DFT results

CsSiF5 in C2 was studied in r2SCAN+rVV10, where its magnetization M equals 0.00 μB/atom.
Within DFT-LDA, Sc5Pd4Pt5ZnSn4 in #82 is found to have a bulk modulus B of 155 GPa.
Within r2SCAN+rVV10, Pr6OsBr10 in #2 is found to have an electron effective mass for density of states calculations of 1.53 m_e, a hole density-of-states effective mass of 2.62 m_e, a smallest splitting between the lowest and next conduction bands near the conduction band minimum of 0.15 eV, an electron effective mass in the lightest direction of 0.86 m_e, an effective electron mass mn* in the direction of largest mass of 11.53 m_e and an energy separation between the CBM and the opposite-spin conduction band edge of 0.79 eV.
Within r²SCAN, a (1 1 0)-oriented Nb2Fe2CoSi surface in #63 is found to have an E_surf of 2.65 J/m².
Within HSE, CsMgAs in #129 is found to have a calculated smallest direct band-gap energy Eg,dir of 1.92 eV and a calculated energy gap including spin-orbit interaction of 1.77 eV.
P28S5 in #7 was studied in HSE, where its calculated smallest direct band-gap energy Eg,dir equals 1.26 eV.
Within r²SCAN, LiAgAu2Ti2O6 in #12 is found to have a bulk modulus B of 123 GPa.
Within r²SCAN, 1:2 ordered perovskite barium zinc tantalate is found to have a bulk modulus B of 152 GPa.
In the lab, AgBiS2 (matildite, P-3m1) shows a density of 6.99 g/cm³ (calculated from X-ray cell). Within r2SCAN+rVV10, silver bismuth disulfide (AgBiS2) in #164 is found to have a ρ_calc of 6.61 g/cm3, an energy above the convex hull of competing phases of 58 meV atom⁻¹, an atomization energy per atom of 3.24 eV/atom and a DOS at EF of 0.24 per eV per atom.
Experiment gives Zn2As2O7 (C2/c) a volume of 12.13 Å³/atom (240 K, diffraction). Within r²SCAN, zinc pyroarsenate (Zn2As2O7) in #14 is found to have an atomic volume of 12.1 A^3/atom.
zircon-type yttrium orthovanadate (ion: H, by: interstitial, directions: 3) was studied in a learned potential (on structures that it relaxed and DFT didn't), where its MLFF-predicted migration energy Em for 3D diffusion of H_i equals 0.66 eV.
Within r²SCAN, VAl2Ge in #139 is found to have an atomic volume of 14.8 A^3/atom.
Within HSE, Gd8MnGa7O24 in #14 is found to have a calculated E_gap of 3.13 eV.
Within r²SCAN, Sc3TiAs4 in P63/mmc is found to have a formation energy per atom of -1.44 eV/atom.
Ti3Hg2B4 in P-3m1 (face: (0 0 1)) was studied in r2SCAN+rVV10, where its Wulff-shape surface energy Σγ_hkl A_hkl/ΣA_hkl equals 1.91 J/m², its dominant facet family's share of the equilibrium crystal shape (ECS) area equals 41 %, its equilibrium morphology flatness equals 1.87, its elongation ratio of the Wulff shape equals 1, its sphericity of the Wulff shape equals 0.87 and its E_f of a 5 nm nanoparticle equals -0.579 eV/atom.
Within HSE, Na23Ag(CN2)12 in Cm is found to have a calculated E_gap of 3.99 eV.
WMoO6 in #31 was studied in r2SCAN+rVV10, where its atomic volume equals 12.3 A^3/atom.
a (0001)-oriented Sc3N2H3 surface in #166 was studied in r²SCAN, where its electron work function equals 4.04 eV.
CaPdO3 in #11 was studied in r²SCAN, where its atomic volume equals 11.3 A^3/atom.
Within r²SCAN, Ti3W10C13 in #174 (remark: the magnetic order is undecided) is found to have a magnetization M of 0.00 μB/atom.
Within optB86b-vdW, K2Y2S3 in #166 is found to have a magnetization M of 0.00 μB/atom.
Within r2SCAN, for its lowest face, Sc2HfC2I in #194 is found to have a surface formation energy per unit area of 0.12 J/m² and a work function of 3.52 eV.
BaB5C2N2H3 in #36 was studied in HSE, where its calculated smallest direct band-gap energy Eg,dir equals 2.31 eV, its calculated energy gap including spin-orbit interaction equals 2.26 eV, its ρ_calc equals 3.12 g/cm3 and its energy above the convex hull of competing phases equals 54 meV atom⁻¹.
KCuTe in P63/mmc was studied in the study of doping limits (r2SCAN+rVV10, against HSE06's band edges), where its p-type doping limit relative to the valence band maximum equals -1.38 eV and its depth of the n-type pinning level below the bottom of the conduction band equals 1.26 eV.
Ba24Ir(BO3)8P7 in P-3m1 was studied in HSE, where its calculated E_gap equals 2.00 eV.
Within HSE, LaAu3O6 in #15 is found to have a calculated E_gap of 2.67 eV.
A neutral Bi vacancy in BiFeCl4 in Pban was studied in r²SCAN, where its vacancy-induced Δμ_tot equals 0.49 μ_B.
LiAl2TaW2N6 in #63 was studied in a fit to the RPA's screening (on r2SCAN's bands), where its inverse screening length equals 1.50 Å⁻¹.
Within r2SCAN+rVV10, KGaOS in #63 is found to have a ρ_calc of 3.47 g/cm3, an energy above the convex hull of competing phases of 23 meV atom⁻¹ and an atomization energy per atom of 4.12 eV/atom.
Within r2SCAN+D4, the (010) surface of BiICl4 in C2/c is found to have an IP of 7.11 eV.
Within r²SCAN, Sr10Mg9Si10 in #81 is found to have a modulus of elasticity in shear of 29 GPa and a Young's modulus of elasticity of 72 GPa.
Within r2SCAN+rVV10, La2Au2In in #127 is found to have a formation energy per atom of -0.88 eV/atom.